[DFT (PBEsol)] MnSiN2 (space group Cm), -4.5% uniaxial strain along [001], other dimensions held: average nearest-neighbor distance = 1.749 angstrom, distance from silicon to the closest atom in its first coordination shell = 1.678 angstrom, longest Si–X distance (X = first-shell neighbor) = 1.739 angstrom
[DFT (PBEsol)] Cu1 In1 Sn2 (space group P-6m2, no. 187): computed band gap = 0.00 eV
[LDA (VWN)] C3 Si2 Ti1 (space group I-4m2, no. 119): hole eff. mass (directional harmonic avg.) = 0.699 m0
[r2SCAN meta-GGA] Ge2 Sb2 Te5 (space group Cm, no. 8), -1.5% uniaxial strain along [001]: atomic volume = 31.5 Å³/atom
[DFT-LDA] KMgSb (space group P4/nmm), -3% biaxial strain in the (001) plane: atomic volume = 28.5 Å³/atom; vs observed: unstrained KMgSb (P4/nmm): volume = 31.65 Å³/atom (diffraction)
[DFT (PBEsol)] Bi1 Mn1 (space group P63/mmc, no. 194), at 6 GPa: unit-cell parameter a = 4.115 angstrom, cell parameter along the c axis = 5.476 angstrom, D_calc = 10.91 g/cc, average nearest-neighbor distance = 2.740 angstrom, distance from bismuth to the closest atom in its first coordination shell = 2.742 angstrom, longest Bi–X distance (X = first-shell neighbor) = 2.742 angstrom; vs observed: Bi1 Mn1 (NiAs type, P63/mmc) at ambient pressure: a = 4.28, c = 6.11 Å, density = 9040 kg/m³, or 9.04 g/cm³
[PET-OMat-S (machine-learned potential)] Mg1 O8 Sn1 V2 (space group Amm2, no. 38) (remark: without LO-TO splitting): ω_max(Γ) = 826 1/cm
[HSE06 hybrid DFT] stannite Cu2CdSnSe4, -0.8% biaxial strain in the (001) plane: computed band gap = 0.61 eV; vs observed: unstrained Cu2CdSnSe4 (I-42m): band gap = 0.89 eV
[PET-OMAD-S (machine-learned potential)] Al3 Ga1 O6 (space group R3, no. 146), +1.5% uniaxial strain along [0001]: atomic volume = 8.9 Å³/atom
[HSE06 hybrid DFT] As2 Ni1 (space group C2/c, no. 15) (remark: doubtful: the k-points may have missed a band edge, or a crossing of bands): computed Eg^dir = 1.523 eV; vs observed: As2 Ni1 (β, rammelsbergite, marcasite type, Pnnm): band gap = 0.05 eV (ceramic, approximate thermal gap from 400-500 K data, sintered sample, resistivity versus temperature)
[PBE+D3(BJ)] ε-InSe (space group P-6m2, no. 187), -1.6% biaxial strain in the (0001) plane: unit-cell parameter a = 3.973 angstrom, cell parameter along the c axis = 16.82 angstrom, D_calc = 5.598 g/cc, average nearest-neighbor distance = 2.647 angstrom, distance from indium to the closest atom in its first coordination shell = 2.647 angstrom, longest In–X distance (X = first-shell neighbor) = 2.789 angstrom; vs observed: unstrained InSe (P-6m2): a = 4.005, c = 16.64 Å (X-ray diffraction); unstrained InSe (phase not stated): density = 5560 kg/m³
[DFT (PBEsol)] Al3 O14 Si2 Sr3 Ta1 (space group P321, no. 150), on the lattice of Sr3Ga3Si2TaO14: bulk modulus K = 90 GPa
[PET-OMat-S (machine-learned potential)] Fe6 Ni1 Pt1 (space group P4/mmm, no. 123), +1% biaxial strain in the (001) plane (remark: doubtful: it relaxed to a cell whose proportions differ from the given one's by over 8%): atomic volume = 12.3 Å³/atom
[DFT-LDA] LiRh (space group P-6m2), -2% biaxial strain in the (0001) plane (remark: without LO-TO splitting): ω_max(Γ) = 472 1/cm
[SCAN] Co1 Ru1 Si4 (space group P4/mmm, no. 123): N(E) within ~0.2 eV of EF = 0.385 states/eV per atom
[DFT (PBE)] Fe2Co2N (space group P4/mmm), at 10 GPa: atomic volume = 10.1 Å³/atom